Crystal  Space group  System  observed  Functional  Calculated band gap [eV]
Hf<sub>6</sub>S<sub>10</sub>TeSe  -  nanosheet  -  PBEsol  0.64
SnHgSe<sub>2</sub>  Cm  nanosheet, 3 layers  -  PBE+D3  0.66
aluminum  -  (111)-oriented slab, about 12 Å thick  -  PBE  0.00
InAlNSb  R3m  -  -  PBE  0.00
Sr2GaSbO6  I4/m  (100) surface, 11.0 Å film  bulk Sr2GaSbO6 (I4/m): band gap = 3.52 eV (powder, 295 K, diffuse reflectance)  r2SCAN+D3(BJ)  1.59
MoSeTe  P-3m1  nanosheet, 4 layers  -  HSE06@PBE  0.97
Sr<sub>2</sub>VO<sub>4</sub>  -  (001)-oriented slab, about 13 Å thick  -  HSE06  0.00
titanium monoxide  -  (10-11)-oriented slab, about 7 Å thick  -  LDA  0.00
Bi<sub>2</sub>Sb<sub>2</sub>SeTe<sub>2</sub>S<sub>3</sub>  -  nanosheet  -  r2SCAN+D3(BJ)  0.62
CdZnCl4  C2/m  sheet, 1 layer  -  LDA  3.99
Ga3AsP2  Cmc21  -  -  HSE06+D3(BJ)  1.98
GaScO<sub>3</sub>  P3m1  -  -  LDA  1.66